Calculated properties

## GaP (R-3m), at 12 GPa
DFT-LDA results
electron effective mass: 0.26 m0
measured: GaP (zincblende, F-43m) at ambient pressure: electron mass 0.35 m_e (X minimum)

## LiBiZr2O6 (R3)
DFT (PBEsol) results
density: 6.297 g/cm^3
average nearest-neighbor distance: 2.085 Å
a-axis lattice constant: 5.615 Å
length of lattice vector c: 14.32 Å
mean bond length between the Zr site and its 6 nearest neighbours: 2.103 Å

## GeSbScSe4 (I-4m2)
DFT (PBEsol) results
atomic volume: 24.2 Å^3/atom

## AlGa3O6 (Cm), -0.8% biaxial strain in the (100) plane
DFT (PBE) results
calculated direct gap Eg,dir: 2.613 eV
measured: Al0.5Ga1.5O3 (alloy, monoclinic beta, C2/m): band gap 5.15 eV (film, XPS energy loss onset)

## MoN2Nb (P-3m1), at 5 GPa
r2SCAN meta-GGA results
ΔV/V0: -1.415 %

## Zr3Te2S (R32), +0.8% biaxial strain in the (0001) plane
BLYP results
elastic strain energy: 1.197 meV/atom
mean in-plane normal stress in the tension-positive convention: 1.010 GPa

## S2Sb6Se3Te4 (Cm)
PET-OMat-S+D3(BJ) (machine-learned potential) results
softest optical mode frequency at q = 0 (negative if unstable): 37.37 1/cm

## Sc6AlN7 (C2/m)
DFT-LDA results
remark: doubtful: it includes the strain energy of another functional's geometry
E_form: -2.44 eV per atom